DFT results

GdScFe$_{4}$ (F$\bar{4}$3m) (under an applied pressure of 6 GPa) was studied in DFT (PBEsol) (remark: not the ground state), where its mean density of states in a window of roughly ±0.2 eV centred on E$_{F}$ equals 0.927 states/eV per atom, its spin polarization near E$_{F}$ equals -10.05 % and its largest single-site spin moment (m$_{max}$) equals 6.653 μ_B. Within DFT (r2SCAN), B2 FeRh (Pm$\bar{3}$m) ((001) plane strained biaxially by -4.5%) is found to have a mean density of states in a window of roughly ±0.2 eV centred on E$_{F}$ of 0.725 states/eV per atom, a Fermi velocity averaged over the Fermi surface of 3.807 10⁵ m/s, a spin polarization near E$_{F}$ of -73.28 %, a largest single-site spin moment (m$_{max}$) of 3.346 μ_B, a strain energy of 41.69 meV per atom and an average in-plane stress (tensile positive) of -9.181 GPa. When unstrained FeRh (CsCl structure, Pm-3m) is measured, the ordered moment is 3 μB (for Fe, neutron scattering).